Formula	Space group	Functional	Result	measured
iridium vanadium oxide (IrV3O9)	C2/c, no. 15	r2SCAN meta-GGA	net magnetic moment μ 0.00 Bohr magnetons per atom	-
Sr2FeTaO6	P21/c	HSE06 hybrid DFT	computed energy band gap 3.65 eV	Sr2FeTaO6 (alloy, Pnma): band gap 2.08 eV (nanostructure, diffuse reflectance)
Cu3Au-type ScPt3(111) surface	-	RPA, on RPBE's structures	CO adsorption energy E_ads calculated within the random-phase approximation (RPA) -1.45 eV	-
vanadium gallium carbide (V4GaC2)	P6_3/mmc, no. 194	r2SCAN meta-GGA	volume 11.3 A^3/atom	-